MACE-MPA-0 (machine-learned potential) gives Ca2O4Sn (Pbam, No. 55) a shear modulus (Hill average) of 60.78 GPa, a Young's modulus (Hill average) of 155.7 GPa, a Poisson's ratio (Hill average) of 0.281, a longitudinal speed of sound in a polycrystal of 6.573 km/s, a transverse speed of sound in a polycrystal of 3.628 km/s and an elastic Debye temperature of 505.4 K.

MACE-MPA-0 (machine-learned potential) gives Ba2TiNbO6 (P4/mmm) a shear modulus (Hill average) of 85.83 GPa, a Young's modulus (Hill average) of 217.6 GPa, an elastic constant C11 of 271.9 GPa, an elastic constant C12 of 94.05 GPa, an elastic constant C13 of 97.68 GPa and an elastic constant C33 of 279.5 GPa.

PET-OMAD-S (machine-learned potential) gives AlAs3GaIn (P3m1, No. 156) a shear modulus (Hill average) of 30.50 GPa, a Young's modulus (Hill average) of 78.32 GPa, an elastic constant C11 of 106.0 GPa, an elastic constant C12 of 40.12 GPa, an elastic constant C13 of 32.63 GPa and an elastic constant C33 of 121.5 GPa.

PET-MAD-S 1.6 (machine-learned potential) predicts that Al2As5In6PSb2 (Imm2, No. 44) has a shear modulus (Hill average) of 25.70 GPa, a Young's modulus (Hill average) of 66.70 GPa, a highest zone-centre vibration of the computed cell of 339.2 cm⁻¹, an energy of mixing from In3AlP3Sb and In3AlAs3Sb in the Amm2 structure of 0.551 meV/atom, a Poisson's ratio (Hill average) of 0.298 and a Vickers hardness (empirical estimate) of 3.880 GPa.

PET-OMat-S (machine-learned potential) predicts that Co2Cu3 (Immm, No. 71) has a shear modulus (Hill average) of 60.83 GPa and a Young's modulus (Hill average) of 162.1 GPa.

SevenNet-l3i5 (machine-learned potential) predicts that Hg4TeSe3 (P-43m) has a shear modulus (Hill average) of 11.91 GPa, a Young's modulus (Hill average) of 32.57 GPa, a highest zone-centre vibration of the computed cell of 153.9 cm⁻¹, an energy of mixing from HgTe and HgSe in the F-43m structure of 10.91 meV/atom, a Poisson's ratio (Hill average) of 0.367 and a longitudinal speed of sound in a polycrystal of 2.756 km/s.

EAM (force field) predicts that CoCuNi (C2/m, No. 12) has a shear modulus (Hill average) of 70.33 GPa, a Young's modulus (Hill average) of 183.2 GPa, a Poisson's ratio (Hill average) of 0.303, a longitudinal speed of sound in a polycrystal of 5.283 km/s, a transverse speed of sound in a polycrystal of 2.810 km/s and an elastic Debye temperature of 417.1 K.

GGA-PBEsol predicts that AsCd2P3 (C2, No. 5) has a shear modulus (Hill average) of 26.04 GPa, a Young's modulus (Hill average) of 66.77 GPa, a highest zone-centre vibration of the computed cell of 441.3 cm⁻¹, an energy of mixing from CdAs2 and CdP2 in the I4122 structure of 9.819 meV/atom, a Poisson's ratio (Hill average) of 0.282 and a longitudinal speed of sound in a polycrystal of 4.196 km/s.

GGA-PBEsol gives Cd2HgS4Zn (P3m1, No. 156) a shear modulus (Hill average) of 18.85 GPa, a Young's modulus (Hill average) of 51.46 GPa, an elastic constant C11 of 86.20 GPa and an elastic constant C12 of 51.27 GPa.

SevenNet-0+D3(BJ) (machine-learned potential) predicts that Br4Cs6I4KRb (C2/m, No. 12) (remark: doubtful: it relaxed to a cell whose proportions differ from the given one's by over 8%) has a shear modulus (Hill average) of 7.22 GPa, a Young's modulus (Hill average) of 18.80 GPa, a highest zone-centre vibration of the computed cell of 110.3 cm⁻¹ and an energy of mixing from Cs3RbBr2I2 and Cs3KBr2I2 in the R-3m structure of -1.599 meV/atom.

SevenNet-l3i5 (machine-learned potential) predicts that Bi5Ni6Sb (R32, No. 155) has a shear modulus (Hill average) of 34.70 GPa, a Young's modulus (Hill average) of 92.38 GPa, a highest zone-centre vibration of the computed cell of 205.1 cm⁻¹ and an energy of mixing from BiNi and SbNi in the P63/mmc structure of 0.300 meV/atom.

DFT-LDA predicts that cubic perovskite O3SnSr has a shear modulus (Hill average) of 99.30 GPa, a Young's modulus (Hill average) of 250.3 GPa, an elastic constant C11 of 338.6 GPa, an elastic constant C12 of 91.49 GPa, an elastic constant C44 of 85.77 GPa and a Poisson's ratio (Hill average) of 0.260.

GGA-PBE gives cubic diamond (C) a shear modulus (Hill average) of 519.3 GPa, a Young's modulus (Hill average) of 1115 GPa, an elastic constant C11 of 1053 GPa, an elastic constant C12 of 126.4 GPa, an elastic constant C44 of 560.3 GPa and a Poisson's ratio (Hill average) of 0.073. In the lab, it shows a shear modulus of 520 GPa (diamond), a Young's modulus of 1000 GPa (diamond, 298 K), a C11 of 1079.9 GPa (diamond, single crystal, isotopically pure 12C, Brillouin scattering), a C12 of 125 GPa (diamond, single crystal, 298 K, adiabatic), a C44 of 576 GPa (diamond, 300 K) and a Poisson's ratio of 0.069 (diamond).

PET-OMat-S (machine-learned potential) predicts that GaInN8Sc6 (Immm, No. 71) has a shear modulus (Hill average) of 121.9 GPa, a Young's modulus (Hill average) of 301.4 GPa, a highest zone-centre vibration of the computed cell of 632.9 cm⁻¹ and an energy of mixing from Sc3InN4 and Sc3GaN4 in the Cmmm structure of 6.474 meV/atom.

DFT-LDA predicts that α-GeTe (R3m, No. 160) has a shear modulus (Hill average) of 34.62 GPa, a Young's modulus (Hill average) of 82.30 GPa, an elastic constant C11 of 110.1 GPa, an elastic constant C12 of 20.15 GPa, an elastic constant C13 of 24.50 GPa and an elastic constant C33 of 55.52 GPa. In experiments on it, the shear modulus is 23.4 GPa (ultrasonic pulse-echo time of flight) and the Young's modulus is 50.9 GPa (resonant ultrasound spectroscopy at room temperature).

GGA-PBE gives B1 PbSe a shear modulus (Hill average) of 26.50 GPa, a Young's modulus (Hill average) of 66.79 GPa, an elastic constant C11 of 112.6 GPa, an elastic constant C12 of 13.28 GPa, an elastic constant C44 of 16.92 GPa and a Poisson's ratio (Hill average) of 0.260. Measurements on it find a shear modulus of 25.9 GPa (clausthalite), a Young's modulus of 66.9 GPa (clausthalite), a C11 of 123.7 GPa (300 K), a C12 of 19.8 GPa (rock salt, 195.8 K), a C44 of 15.9 GPa (300 K) and a Poisson's ratio of 0.291 (isotropic average of measured elastic constants).

GGA-PBEsol predicts that As3In4P (Pm, No. 6) (remark: doubtful) has a shear modulus (Hill average) of 23.36 GPa, a Young's modulus (Hill average) of 61.79 GPa, a Poisson's ratio (Hill average) of 0.322, a Vickers hardness (empirical estimate) of 3.528 GPa, a longitudinal speed of sound in a polycrystal of 4.063 km/s and a transverse speed of sound in a polycrystal of 2.080 km/s.

GGA-PBE gives rock-salt ScN (Fm-3m) (remark: doubtful) a shear modulus (Hill average) of 153.0 GPa, a Young's modulus (Hill average) of 365.4 GPa, an elastic constant C11 of 385.5 GPa, an elastic constant C12 of 106.1 GPa, an elastic constant C44 of 162.6 GPa and a Poisson's ratio (Hill average) of 0.194.

GGA-PBE gives N4NbSc2Ta (P-6m2, No. 187) (remark: doubtful) a shear modulus (Hill average) of 189.6 GPa, a Young's modulus (Hill average) of 460.1 GPa, an elastic constant C11 of 523.9 GPa, an elastic constant C12 of 151.1 GPa, an elastic constant C13 of 129.6 GPa and an elastic constant C33 of 542.3 GPa.

PET-OMat-S (machine-learned potential) gives CoAgCu2 (P4/mmm) a shear modulus (Hill average) of 45.50 GPa, a Young's modulus (Hill average) of 122.5 GPa, an elastic constant C11 of 216.1 GPa, an elastic constant C12 of 78.55 GPa, an elastic constant C13 of 113.4 GPa and an elastic constant C33 of 152.2 GPa.

PET-OMat-S (machine-learned potential) gives PtSe8Sn3 (R-3m, No. 166) a shear modulus (Hill average) of 18.65 GPa, a Young's modulus (Hill average) of 46.53 GPa, an elastic constant C11 of 51.22 GPa, an elastic constant C12 of 16.98 GPa, an elastic constant C13 of 16.92 GPa and an elastic constant C33 of 76.38 GPa.

SevenNet-l3i5 (machine-learned potential) gives Ag2CuIr9 (Pm, No. 6) a shear modulus (Hill average) of 71.41 GPa, a Young's modulus (Hill average) of 194.3 GPa and a highest zone-centre vibration of the computed cell of 208.4 cm⁻¹.

MACE-MPA-0 (machine-learned potential) predicts that β-O7Si2Y2 has a shear modulus (Hill average) of 57.62 GPa, a Young's modulus (Hill average) of 151.0 GPa, a Poisson's ratio (Hill average) of 0.310, a longitudinal speed of sound in a polycrystal of 7.348 km/s, a transverse speed of sound in a polycrystal of 3.853 km/s and an elastic Debye temperature of 539.4 K. As measured, it has a shear modulus of 65 GPa, a Young's modulus of 188 GPa (beta (type C), ceramic, 300 K, nanoindentation) and a Poisson's ratio of 0.32.

MACE-MPA-0 (machine-learned potential) gives Fe2Sc3InS8 (R-3m) a shear modulus (Hill average) of 22.70 GPa, a Young's modulus (Hill average) of 62.21 GPa, a highest zone-centre vibration of the computed cell of 318.6 cm⁻¹, an energy of mixing from FeIn2S4 and FeSc2S4 in the Fd-3m structure of 16.13 meV/atom, a Poisson's ratio (Hill average) of 0.370 and a longitudinal speed of sound in a polycrystal of 5.623 km/s.

MACE-MPA-0+D3(BJ) (machine-learned potential) gives Be2O5Zn3 (Imm2, No. 44) a shear modulus (Hill average) of 64.29 GPa, a Young's modulus (Hill average) of 168.8 GPa, a Poisson's ratio (Hill average) of 0.313, a longitudinal speed of sound in a polycrystal of 6.846 km/s, a transverse speed of sound in a polycrystal of 3.571 km/s and an elastic Debye temperature of 558.0 K.

PET-OMat-S (machine-learned potential) predicts that AlBeCo2 (Fm-3m, No. 225) has a shear modulus (Hill average) of 107.8 GPa, a Young's modulus (Hill average) of 270.6 GPa, a highest zone-centre vibration of the computed cell of 417.5 cm⁻¹, an energy of mixing from BeCo and AlCo in the Pm-3m structure of 36.66 meV/atom, a Poisson's ratio (Hill average) of 0.256 and a longitudinal speed of sound in a polycrystal of 7.262 km/s.

GGA-PBE predicts that CdMg3O4 (Pm-3m, No. 221) has a shear modulus (Hill average) of 84.00 GPa, a Young's modulus (Hill average) of 210.8 GPa, an energy of mixing from CdO and MgO in the Fm-3m structure of 133.5 meV/atom, a Poisson's ratio (Hill average) of 0.255, a longitudinal speed of sound in a polycrystal of 7.351 km/s and a transverse speed of sound in a polycrystal of 4.216 km/s.

CHGNet 0.3.0 (machine-learned potential) gives Li4MnFe3As4O16 (Pm) (remark: not the ground state) a shear modulus (Hill average) of 22.13 GPa, a Young's modulus (Hill average) of 59.32 GPa, a highest zone-centre vibration of the computed cell of 784.5 cm⁻¹, an energy of mixing from LiMnAsO4 and LiFeAsO4 in the Pnma structure of -0.290 meV/atom, a Poisson's ratio (Hill average) of 0.340 and a longitudinal speed of sound in a polycrystal of 4.751 km/s.

MACE-MPA-0 (machine-learned potential) predicts that Mg2O6SiSn (R3, No. 146) has a shear modulus (Hill average) of 84.70 GPa, a Young's modulus (Hill average) of 214.9 GPa, a highest zone-centre vibration of the computed cell of 679.4 cm⁻¹, an energy of mixing from MgSiO3 and MgSnO3 in the R-3 structure of 44.34 meV/atom, a Poisson's ratio (Hill average) of 0.269 and a longitudinal speed of sound in a polycrystal of 7.567 km/s.

MACE-MPA-0 (machine-learned potential) gives AsH2O10PZn4 (P1, No. 1) a shear modulus (Hill average) of 27.38 GPa, a Young's modulus (Hill average) of 70.50 GPa, a highest zone-centre vibration of the computed cell of 3494 cm⁻¹, an energy of mixing from HZn2PO5 and HZn2AsO5 in the P-1 structure of 0.923 meV/atom, a Poisson's ratio (Hill average) of 0.287 and a longitudinal speed of sound in a polycrystal of 4.718 km/s.

GGA-PBEsol predicts that As3Ga2In4P3 (P3m1, No. 156) (remark: doubtful) has a shear modulus (Hill average) of 28.04 GPa, a Young's modulus (Hill average) of 72.95 GPa, an elastic constant C11 of 101.9 GPa, an elastic constant C12 of 50.17 GPa, an elastic constant C13 of 32.71 GPa and an elastic constant C33 of 114.0 GPa.

SevenNet-l3i5+D3(BJ) (machine-learned potential) predicts that AlHf2O6Rb (P4/mmm, No. 123) has a shear modulus (Hill average) of 82.63 GPa, a Young's modulus (Hill average) of 209.8 GPa, an elastic constant C11 of 320.4 GPa, an elastic constant C12 of 82.25 GPa, an elastic constant C13 of 44.43 GPa and an elastic constant C33 of 382.9 GPa.